Si (Ia-3); Tersoff (force field) (remark: without LO-TO splitting); top optical phonon 516 cm-1; vs expt.: Si (diamond, Fd-3m): highest zone-centre phonon 520.2 cm⁻¹ (single crystal, 298 K, Raman scattering)
IrCo11 (P-62m); r²SCAN; theoretical band gap 0.00 eV
PdGeSe4 (P2/m), +1% biaxial strain in the (100) plane; PBEsol+DMFT; largest lasting moment of a d shell in the paramagnet 0.030 μB; largest instantaneous moment of a d shell 0.961 μB; mass enhancement of the quasiparticles 1.015
tetragonal Co2 Ga1 Hf2 In1 Ir2 (P-4m2, no. 115), P-4m2 atomic arrangement with 67% mixed pairs; PET-OMat-S (machine-learned potential); volume 15.7 Å³/atom
tetragonal Ba2 Se2 Te1 (I4/mmm, no. 139); HSE; volume 34.7 Å³/atom
orthorhombic Hf2 Mn3 Pt3 (Pmmm, no. 47); r²SCAN; volume 15.7 Å³/atom
In4Al2N3As3 (P3m1); GGA-PBEsol; density of states within about 0.4 eV of the Fermi level 0.135 states/eV per atom
monoclinic C7H3F2N (P21/m, no. 11), at 1.5 gigapascals; rVV10; volume 10.3 Å³/atom; vs expt.: C7H3F2N (P21/m) at ambient pressure: volume 11.80 Å³/atom (172 K, diffraction)